Simulation summary

With MS2, we obtain for B1 strontium monotelluride a calculated direct band gap of 2.81 eV. When it is measured, the smallest direct gap is 3.6 eV (optical spectroscopy).